| crystal | space group | system | method | remark | mean atomic volume [A^3/atom] | experimental value |
|---|---|---|---|---|---|---|
| Ga6AlN2As5 | Cm | - | PBEsol+D3(BJ) | - | 18.6 | - |
| InGa3As3Bi | Amm2, no. 38 | at 2 GPa | DFT (PBEsol) | - | 25.3 | - |
| PbMgGe2N4 | Cm, no. 8 | at 2.5 GPa | PBE+D3 | - | 14.0 | - |
| AgAuPt2 | P2/m, no. 10 | - | MACE-MPA-0 (machine-learned potential) | - | 16.5 | - |
| MnMgO2 | P4/mmm, no. 123 | - | PET-OMat-S (machine-learned potential) | not the ground state | 11.1 | - |
| SnZrBa2O6 | P4/mmm, no. 123 | -1.2% biaxial strain in the (110) plane | SevenNet-0 (machine-learned potential) | - | 14.8 | - |
| MoTa | Pm-3m, no. 221 | +1.5% biaxial strain in the (111) plane | SevenNet-l3i5 (machine-learned potential) | - | 17.1 | - |
| SnSiC2 | R3m, no. 160 | - | PET-OMAD-S (machine-learned potential) | - | 13.1 | - |
| wurtzite cuprous iodide | P6_3mc, no. 186 | +2% uniaxial strain along [0001] | AM05 | - | 26.7 | unstrained CuI (P63mc): volume 28.51 Å³/atom (diffraction) |
| In2Ga2PSb3 | Amm2 | +1.6% biaxial strain in the (001) plane | PET-OMat-S (machine-learned potential) | - | 31.1 | - |
| spinel V3O4 | - | +2.4% biaxial strain in the (001) plane | DFT (PBEsol) | - | 10.6 | - |
| KF | Fm-3m | - | DFT (PBE) | - | 19.8 | volume 19.11 Å³/atom (diffraction) |
| B1 aluminum nitride | - | -0.8% biaxial strain in the (111) plane | PBE+D2 | - | 8.2 | unstrained AlN (P63mc): volume 10.43 Å³/atom (diffraction) |
| α-mercury(II) iodide | P4_2/nmc, no. 137 | - | rev-vdW-DF2 | - | 40.7 | volume 39.46 Å³/atom (diffraction) |
| In5PS4Cl2 | Amm2 | - | DFT (r2SCAN) | - | 28.3 | - |
| PbSi3C4 | P3m1, no. 156 | +0.75% uniaxial strain along [11-20] | DFT (PBEsol) | - | 12.1 | - |
| Ga2CoRu | Fm-3m, no. 225 | - | MS2 | - | 12.6 | - |
| ScGaInAlO6 | Cm | +0.8% uniaxial strain along [010] | PET-MAD-S 1.6 (machine-learned potential) | - | 11.8 | - |
| AlInTe3 | P6_3/mmc, no. 194 | at 4 GPa | DFT (PBE) | - | 29.8 | - |
| AuCsSe | Cmcm, no. 63 | +1.5% biaxial strain in the (001) plane | DFT (PBEsol) | - | 36.0 | unstrained AuCsSe (Cmcm): volume 35.34 Å³/atom (diffraction) |
| Sn3Sb4 | P6_3/m, no. 176 | - | DFT (r2SCAN) | - | 40.0 | - |
| LuYLa2O6 | P3m1, no. 156 | -0.75% biaxial strain in the (0001) plane | DFT (PBEsol) | - | 14.3 | - |
| diplatinum silicide | P6_3/mmc, no. 194 | at 6 GPa | DFT (r2SCAN) | - | 14.5 | Pt2Si (I4/mmm) at ambient pressure: volume 15.49 Å³/atom (diffraction) |
| TaScC2 | R-3m, no. 166 | +1.6% biaxial strain in the (0001) plane | DFT (PBE) | - | 12.0 | - |